Calculated properties

formula	symmetry	case	theory	mean atomic volume [Å³ per atom]	experiment
hcp rhenium	-	-	PET-MAD-S 1.6 (machine-learned potential)	15	volume = 14.71 Å³/atom (diffraction)
InGaAlN3	P3m1	-2.4% biaxial strain in the (0001) plane	PET-MAD-S 1.6+D3(BJ) (machine-learned potential)	12	-
cubic ordered Cd0.25Hg0.75S	P-43m	-	DFT (LDA)	24	-
D022-TiGa3	-	biaxially strained by +0.5% in the (001) plane	rev-vdW-DF2	16	unstrained TiGa3 (I4/mmm): volume = 15.67 Å³/atom (diffraction)
tetragonal InAl2N3	I-4m2	-	DFT-PBE	12	-
TlI	Cmcm	-	DFT-PBEsol	37	volume = 38.86 Å³/atom (diffraction)
hexagonal lanthanum scandate	P-6m2	1.5 GPa	DFT-PBEsol	18	LaScO3 (Pnma) at ambient pressure: volume = 13.31 Å³/atom (diffraction)
LaNiC2	Amm2	-	DFT-PBE	14	-
tetragonal ordered Cd0.5Zn0.5S	P-4m2	-	PET-OMAD-S (machine-learned potential)	22	-
cubic cesium auride	Pm-3m	1.5 GPa	CHGNet 0.3.0 (machine-learned potential)	38	CsAu (Pm-3m) at ambient pressure: volume = 38.60 Å³/atom (293 K, diffraction)
C15 LaNi2	Fd-3m	-	DFT-PBEsol	16	volume = 15.86 Å³/atom (diffraction)
rhombohedral calcium cyanamide	R-3m	20 GPa	PET-OMAD-S (machine-learned potential)	12	CaCN2 (R-3m) at ambient pressure: volume = 14.54 Å³/atom (diffraction)
tetragonal NbSiC	P4/nmm	-	DFT (r2SCAN)	12	-
tetragonal Co2ScSi2	I4/mmm	-	DFT-PBEsol	13	-
tetragonal TlCu2Se2	I4/mmm	-	DFT-PBEsol	20	-
alpha-quartz silica	-	biaxially strained by -0.5% in the (0001) plane	DFT-PBEsol	13	unstrained SiO2 (P3121): volume = 12.58 Å³/atom (diffraction)
magnesium aluminate spinel	Fd-3m	1.5 GPa	PET-OMAD-S (machine-learned potential)	9	MgAl2O4 (Fd-3m) at ambient pressure: volume = 9.42 Å³/atom (diffraction)
δ-AuSn	P63/mmc	biaxially strained by +2% in the (11-20) plane	DFT-PBE	24	unstrained AuSn (P63/mmc): volume = 22.35 Å³/atom (diffraction)
NiAs-type SnCu	-	-	DFT-PBEsol	18	volume = 19.33 Å³/atom (diffraction)
aluminum arsenide	-	+0.75% uniaxial deformation along [111]	LAK	24	unstrained AlAs (F-43m): volume = 22.67 Å³/atom (diffraction)
NbV2B6	R-3m	-	PET-OMAD-S (machine-learned potential)	8	-
tetragonal CaPd2Si2	I4/mmm	-	PET-OMat-S (machine-learned potential)	18	-
A15 Mo3Ge	Pm-3n	-	DFT-PBEsol	15	-
cubic YPd2In	Fm-3m	-	DFT-PBEsol	19	-
palladium	-	6 GPa	DFT-PBEsol	14	Pd (Fm-3m) at ambient pressure: volume = 14.71 Å³/atom (diffraction)
KBrF4	I4/mcm	-	PET-OMAD-S (machine-learned potential)	18	volume = 17.61 Å³/atom (diffraction)
body-centered cubic tantalum	-	3 GPa	optB88-vdW	18	Ta (Im-3m) at ambient pressure: volume = 18.06 Å³/atom (diffraction)
wurtzite zinc sulfide	-	-	Stillinger-Weber (force field)	20	volume = 19.81 Å³/atom (diffraction)
B1 lanthanum monosulfide	-	2 GPa	DFT (r2SCAN)	25	LaS (Fm-3m) at ambient pressure: volume = 24.24 Å³/atom (diffraction)
B2 YRh	-	-	optB88-vdW	20	volume = 19.77 Å³/atom (diffraction)
indium phosphide	-	-	GFN1-xTB (tight binding)	27	volume = 25.27 Å³/atom (diffraction)
cubic ordered LaAs0.25P0.75	Pm-3m	-	PET-OMAD-S (machine-learned potential)	28	-